{"compound": "PtCo2Ni", "space_group": "P3m1, trigonal", "system": "uniaxial [1-100] strain of -2.4%", "method": "PBEsol", "average transverse strain [%]": 0.724}
{"compound": "Nd2Ir2O7", "space_group": "Fd-3m", "system": "+3% biaxial strain in the (001) plane", "method": "PBE", "maximum atom-resolved spin moment [Bohr magnetons]": 2.831, "strain energy per atom [meV/atom]": 18.31, "mean biaxial stress (tension positive) [GPa]": 7.851, "expt.": "unstrained Nd2Ir2O7 (pyrochlore, Fd-3m): ordered moment = 2.4 μB (powder, for Nd, neutron scattering)"}
{"compound": "InGaN2", "space_group": "P3m1", "method": "PBEsol+D3(BJ)", "atomic volume [Å^3/atom]": 13.3}
{"compound": "Ge", "space_group": "Pm-3m", "system": "at 10 GPa", "method": "PBE", "DOS near EF (about ±0.2 eV) [states/eV per atom]": 0.430, "⟨vF⟩ [10⁵ m/s]": 14.78, "shear modulus (VRH average) [GPa]": 29.23, "Young's modulus E in the Hill approximation [GPa]": 80.86, "C11 [GPa]": 246.1, "C12 [GPa]": 50.35, "expt.": "Ge (Fd-3m) at ambient pressure: shear modulus = 56.4 GPa (treated as isotropic solid), Young's modulus = 132 GPa"}
{"compound": "ordered Rb0.5Li0.5TaO3", "space_group": "Fm-3m, cubic", "method": "PBEsol", "E_f [eV/atom]": -2.65}
{"compound": "WVGeSi3", "space_group": "P4mm, tetragonal", "method": "SevenNet-l3i5 (machine-learned potential)", "atomic volume [Å^3/atom]": 13.6}
{"compound": "W3ReSSe7", "space_group": "P3m1, trigonal", "method": "GFN1-xTB (tight binding)", "remark": "doubtful: it relaxed to a cell whose proportions differ from the given one's by over 8%", "atomic volume [Å^3/atom]": 18.7}
{"compound": "TaV2WO8", "space_group": "Cmm2, orthorhombic", "system": "lattice fixed to that of TaNb2WO8", "method": "RPBE", "net magnetic moment μ [Bohr magnetons per atom]": 0.27}